compound; symmetry; case; theory; result; measured
orthorhombic barium diiodide; -; -; r2SCAN+rVV10; average volume per atom 41.7 Å^3/atom; volume = 42.18 Å³/atom (diffraction)
TlLuSe2; No. 166; compare: elements; PBEsol; "GGA-PBEsol atomic volume 26.77 Å^3/atom; E_f (PBEsol) -1.306 eV per atom"; -
Fe4TlSb12 skutterudite; -; -; r2SCAN; "density 7.90 g cm⁻³; energy relative to competing phases 42 meV per atom; atomisation energy per atom 2.98 eV per atom; density of states at the Fermi energy 0.23 per eV per atom"; -
ordered Na0.5Li2.5BN2; No. 2; -; a learned potential, on a structure that the potential relaxed and DFT didn't; "volume of the MLFF-optimized structure without DFT optimization 10.16 Å^3/atom; MLIP formation energy (MLIP-relaxed structure, no DFT relaxation) -0.856 eV per atom; ΔE_MLIP vs. competing phases (MLIP-relaxed, not DFT-relaxed) 31 meV per atom"; -
rock-salt AgBr; Fm-3m; -; r2SCAN; "density 6.44 g cm⁻³; energy relative to competing phases -54 meV per atom; atomisation energy per atom 2.56 eV per atom"; density = 6.473 g/cm³ (rock-salt), cohesive energy = 477 kJ/mol (heats of formation)
LiMnP; P4/nmm; -; r2SCAN linear response; θCW (linear response) -3882 K; -
LiGa(PO4)F; No. 2; -; r2SCAN; magnetic moment per atom 0.00 μB per atom; -
Fe3Cr8S16; P-4m2; element: Fe; r2SCAN+U+V; "mean r2SCAN linear-response U 5.67 eV; mean extended Hubbard parameter V for metal–ligand pairs (r2SCAN, linear response) 0.61 eV"; -